PdSrSi3 [I4mm]
functional: PET-OMAD-S (machine-learned potential)
remark: without LO-TO splitting
highest Γ-point phonon frequency: 363 cm-1

Sr2CsF5 [I4/mmm]
functional: PBEsol
remark: without LO-TO splitting
highest Γ-point phonon frequency: 367 cm-1

GeBiTe3 [R-3]
functional: HSE06+D3(BJ)
remark: without LO-TO splitting
highest Γ-point phonon frequency: 301 cm-1

CsO3Br [R3m]
functional: PBEsol
remark: without LO-TO splitting
highest Γ-point phonon frequency: 776 cm-1

Al3CuY3Ge2 [P-62m]
functional: PBEsol
remark: without LO-TO splitting
highest Γ-point phonon frequency: 312 cm-1

KRbTl2O2 [Cm], -2.4% biaxial strain in the (010) plane
functional: r2SCAN+D3(BJ)
remark: without LO-TO splitting
highest Γ-point phonon frequency: 384 cm-1

TaNb2W2Ti [Cmmm]
functional: PET-OMAD-S (machine-learned potential)
remark: without LO-TO splitting
highest Γ-point phonon frequency: 193 cm-1

silver tetraiodocadmate [I-42m], (100)-plane biaxial strain: -2.4%
functional: vdW-DF-cx
remark: without LO-TO splitting
highest Γ-point phonon frequency: 155 cm-1

Co2Fe3 [C2/m]
functional: r2SCAN
remark: without LO-TO splitting
highest Γ-point phonon frequency: 302 cm-1

VTi3C2 [R-3m]
functional: MACE-MPA-0 (machine-learned potential)
remark: without LO-TO splitting
highest Γ-point phonon frequency: 632 cm-1

ZrPd2Au [I4/mmm]
functional: LDA
remark: without LO-TO splitting
highest Γ-point phonon frequency: 188 cm-1

ordered Ga0.625In0.375N [P3m1]
functional: PET-OMAD-S (machine-learned potential)
remark: without LO-TO splitting
highest Γ-point phonon frequency: 685 cm-1

cubic perovskite caesium magnesium chloride
functional: BLYP
remark: without LO-TO splitting
highest Γ-point phonon frequency: 180 cm-1

Co3FeCa2Si2P2 [C2], (001)-plane biaxial strain: +2.4%
functional: r2SCAN
remark: without LO-TO splitting
highest Γ-point phonon frequency: 401 cm-1

GaCoLa2 [R3m]
functional: PBEsol
remark: without LO-TO splitting
highest Γ-point phonon frequency: 212 cm-1

MgHgTe2 [Pmn21]
functional: r2SCAN
remark: without LO-TO splitting
highest Γ-point phonon frequency: 231 cm-1

In2Pd [I4/mcm], (100)-plane biaxial strain: +0.8%
functional: PBEsol
remark: without LO-TO splitting
highest Γ-point phonon frequency: 201 cm-1

GaCoRuTi [F-43m], pressure: 4 GPa
functional: PBEsol
remark: without LO-TO splitting
highest Γ-point phonon frequency: 267 cm-1

B4NAs3 [Amm2]
functional: SevenNet-0 (machine-learned potential)
remark: without LO-TO splitting
highest Γ-point phonon frequency: 776 cm-1

ordered Sn0.5Ge0.25Si0.25 [C2], +2.4% strain applied along the [100] axis
functional: GFN1-xTB (tight binding)
remark: without LO-TO splitting
highest Γ-point phonon frequency: 444 cm-1

IrN2 [P21/c]
functional: HSE06
remark: without LO-TO splitting
highest Γ-point phonon frequency: 973 cm-1

Mo4ZrTa [F-43m]
functional: HSE06
remark: without LO-TO splitting
highest Γ-point phonon frequency: 354 cm-1

Co2MnGe [Fm-3m]
functional: HSE06
remark: without LO-TO splitting
highest Γ-point phonon frequency: 279 cm-1

beta-gallium mononitride
functional: r2SCAN+D4
remark: without LO-TO splitting
highest Γ-point phonon frequency: 552 cm-1
experiment: highest zone-centre phonon = 552 cm⁻¹

NiHfSrAs2 [I-4m2]
functional: PBEsol
remark: without LO-TO splitting
highest Γ-point phonon frequency: 247 cm-1

AgPdSrBa [Amm2], (001)-plane biaxial strain: +2%
functional: PBEsol
remark: without LO-TO splitting
highest Γ-point phonon frequency: 127 cm-1

hafnon (hafnium(IV) silicate), (110)-plane biaxial strain: +1%
functional: r2SCAN
remark: without LO-TO splitting
highest Γ-point phonon frequency: 1011 cm-1
experiment: unstrained HfSiO4 (I41/amd): highest zone-centre phonon = 1022 cm⁻¹ (powder, Raman spectroscopy)

InZnRh2 [P4/mmm], lattice parameters set to Rh2ZnAl values
functional: HSE06
remark: without LO-TO splitting
highest Γ-point phonon frequency: 262 cm-1

RbTaO3 [Pm-3m], on the lattice of KTaO3
functional: PBEsol
remark: without LO-TO splitting
highest Γ-point phonon frequency: 521 cm-1

PtZrHfS6 [P3m1]
functional: LDA
remark: without LO-TO splitting
highest Γ-point phonon frequency: 354 cm-1

PtLaCa [Cmcm]
functional: r2SCAN
remark: without LO-TO splitting
highest Γ-point phonon frequency: 180 cm-1

Sn3HfS6Se2 [R-3m]
functional: r2SCAN
remark: without LO-TO splitting
highest Γ-point phonon frequency: 332 cm-1